First-principles data

Q: What does GGA-PBE give for the (010) surface plane of ordered In0.5Al0.5P0.5As0.5 (Pm) (thickness t = 6.1 Å)?
A: The ionization energy is 5.17 eV.

Task: estimate the GGA-PBE result for the (010) surface plane of monoclinic zirconia (thickness t = 7.9 Å).
Answer: ionization energy 3.72 eV

Q: What does PBE+D3 give for the (11-20) surface plane of wurtzite cadmium sulfide (P6_3mc) (thickness t = 10.3 Å)?
A: The ionization energy is 5.98 eV.
Experiment gives CdS (P63mc) an ionisation energy of 7.26 eV (photoemission).

Q: What does PW91 give for the (11-20) surface plane of ordered Cd0.8Hg0.2Te (R3m) (thickness t = 9.2 Å)?
A: The ionization energy is 5.15 eV.

Q: What does PBE0@PBE give for a 2D form of Hf2ZrSe6 (P-31m) (2 ML)?
A: The ionization energy is 6.26 eV.

Task: estimate the HSE03 result for a 2D form of antimony trisulfide (C2/m) (2 ML).
Answer: ionization energy 6.20 eV

Q: What does HSE06@PBE give for a 2D form of WSeTe (P6_3mc) (3 ML) (remark: doubtful: the step to a band edge, which was taken from another method's bands, may not hold here)?
A: The ionization energy is 5.47 eV.

Q: What does optB88-vdW give for the (10-11) surface of GaAlO3 (R-3) (8.1 Å film)?
A: The ionization energy is 7.44 eV.

Task: estimate the GGA-PBE result for the (110) surface plane of rubidium hexafluoronickelate(IV) (Fm-3m) (thickness t = 8.9 Å).
Answer: ionization energy 7.79 eV

Q: What does GGA-PBEsol give for the (11-20) surface plane of InGaAlAs3 (P3m1) (thickness t = 6.2 Å)?
A: The ionization energy is 5.13 eV.

Q: What does GGA-PBEsol give for the (0001) surface plane of hexagonal sodium bismuthide (P6_3/mmc) (thickness t = 4.8 Å)?
A: The ionization energy is 2.77 eV.

Q: What does GGA-PBE give for the (010) surface plane of AgAlSSe (Cc) (thickness t = 8.2 Å)?
A: The ionization energy is 5.77 eV.

Q: What does HSE06+D3(BJ) give for the (11-20) surface plane of ordered Rb0.5K0.5H (R-3m) (thickness t = 6.2 Å)?
A: The ionization energy is 3.93 eV.

Q: What does GGA-PBEsol give for the (11-20) surface plane of CuInPI (R3m) (thickness t = 6.2 Å)?
A: The ionization energy is 4.83 eV.

Q: What does GGA-PBE give for the (110) surface of In2Si2O7 (C2/m) (10.4 Å film)?
A: The ionization energy is 7.27 eV.

Task: estimate the GGA-PBEsol result for the (100) surface plane of tetragonal perovskite strontium hafnate (thickness t = 11.4 Å).
Answer: ionization energy 6.06 eV

Q: What does PBEsol+D3(BJ) give for the (11-20) surface plane of ordered ZnS0.5Se0.5 (P3m1) (thickness t = 9.9 Å)?
A: The ionization energy is 5.96 eV.

Q: What does GGA-PBE give for the (11-20) surface plane of ordered Sn0.5Ge0.25Si0.25 (R3m) (slab thickness 8.7 Å, H-passivated)?
A: The ionization energy is 4.57 eV.

Q: What does HSE06@PBE give for the (11-20) surface plane of cesium oxide (R-3m) (thickness t = 10.6 Å)?
A: The ionization energy is 3.20 eV.

Q: What does HSE06@PBE give for a 2D form of Bi3SbS2TeSe3 (Cm) (2 ML) (remark: doubtful)?
A: The ionization energy is 6.12 eV.

Task: estimate the GGA-PBEsol result for the (001) surface plane of PtSnSe (P2_13) (thickness t = 12.7 Å).
Answer: ionization energy 5.14 eV

Q: What does DFT-LDA give for the (11-20) surface plane of CuPt-ordered In0.5Al0.5P (thickness t = 4.0 Å)?
A: The ionization energy is 5.83 eV.

Q: What does DFT-LDA give for the (11-20) surface plane of ordered Cd0.5Hg0.5Se (P3m1) (thickness t = 4.3 Å)?
A: The ionization energy is 5.79 eV.

Task: estimate the PBEsol+D3(BJ) result for the (100) surface plane of RbAuS (Cmcm) (thickness t = 16.5 Å).
Answer: ionization energy 4.29 eV

Q: What does HSE06@PBE give for the (001) surface of NaMgF3 (Pnma) (8.0 Å film)?
A: The ionization energy is 9.82 eV.

Task: estimate the rev-vdW-DF2 result for the (11-20) surface of PbCdSSe (R3m) (10.6 Å film).
Answer: ionization energy 5.40 eV

Q: What does revPBE give for the (110) surface plane of ordered PbS0.5Se0.5 (P4/mmm) (thickness t = 6.1 Å)?
A: The ionization energy is 4.38 eV.

Task: estimate the r²SCAN result for a 2D form of Hf2TiS6 (C2/m) (2 ML).
Answer: ionization energy 6.43 eV

Q: What does rev-vdW-DF2 give for the (010) surface plane of gamma-yttrium disilicate (thickness t = 5.4 Å)?
A: The ionization energy is 6.50 eV.

Q: What does HSE06+D3(BJ)-ATM give for the (010) surface plane of ordered Mg0.4Zn0.6Te (R3m) (thickness t = 8.7 Å)?
A: The ionization energy is 6.04 eV.

Q: What does PBE0@PBE give for the (010) surface plane of tantalum pentoxide (Cmmm) (thickness t = 6.5 Å)?
A: The ionization energy is 7.22 eV.

Task: estimate the r²SCAN result for the (10-10) surface plane of α-quartz silica (P3_121) (thickness t = 7.2 Å).
Answer: ionization energy 7.64 eV
In experiments on SiO2 (amorphous), the ionisation energy is 9.4 eV.